DFT results

## MgCo6P4 (P-6m2)
LAK results
volume: 11.4 Å³ per atom
experiment: volume = 11.62 Å³/atom (diffraction)

## 2H-tungsten(IV) selenide, +1% biaxial strain in the (0001) plane
SevenNet-l3i5+D3(BJ) (machine-learned potential) results
volume: 20.3 Å³ per atom
experiment: unstrained WSe2 (P63/mmc): volume = 20.15 Å³/atom (diffraction)

## hexagonal C2 Hf1 Si1 (P6_3mc)
PBEsol results
hole mass (harmonic mean over directions): 0.359 m_e

## SnGe2Te3 (P-3m1), -1% biaxial strain in the (0001) plane
PBEsol results
energy relative to the unstrained cell: 1.683 meV/atom
mean in-plane stress, positive in tension: -0.938 GPa

## tetragonal Mg1 Mn1 Se2 (P-4m2), at 1 GPa
PBE results
magnetic moment: 0.00 μB per atom

## MgBi (P-6m2), +1% biaxial strain in the (0001) plane
PET-OMAD-S (machine-learned potential) results
volume: 27.0 Å³ per atom

## hexagonal tungsten(VI) sulfide (WS3) (P6/mmm)
PBE results
volume: 27.8 Å³ per atom

## tetragonal BST 50/50 (BaSrTi2O6) (P4/mmm), -0.75% uniaxial strain along [001]
PBE results
electron effective mass: 0.59 electron masses

## rhombohedral Al4 Ni1 Rh1 Ru2 (R-3m), -1% uniaxial strain along [0001]
PET-OMat-S (machine-learned potential) results
volume: 13.1 Å³ per atom

## Si2N2O (Cmc21), -2.4% biaxial strain in the (010) plane
PBEsol results
lattice constant a: 8.716 Å
lattice constant b: 5.577 Å
lattice constant c: 4.751 Å
density: 2.881 g/cm³
mean distance to the nearest neighbour: 1.659 Å
shortest distance from O to its first shell of neighbours: 1.625 Å
experiment: Si2N2O (Cmc21): a = 8.843, b = 5.473, c = 4.835 Å (on the paper's own axes); unstrained Si2N2O (orthorhombic, Cmc21): density = 2.81 g/cm³ (theoretical density)

## monoclinic F8 Nb1 Sb1 (C2/m)
PBE+D3(BJ) results
density: 4.120 g/cm³
mean distance to the nearest neighbour: 1.979 Å
lattice constant a: 8.983 Å
lattice constant b: 4.199 Å
lattice constant c: 8.881 Å
β of the conventional cell: 118.1 °

## tetragonal C1 S1 W4 (I-4m2)
PBEsol results
volume: 13.7 Å³ per atom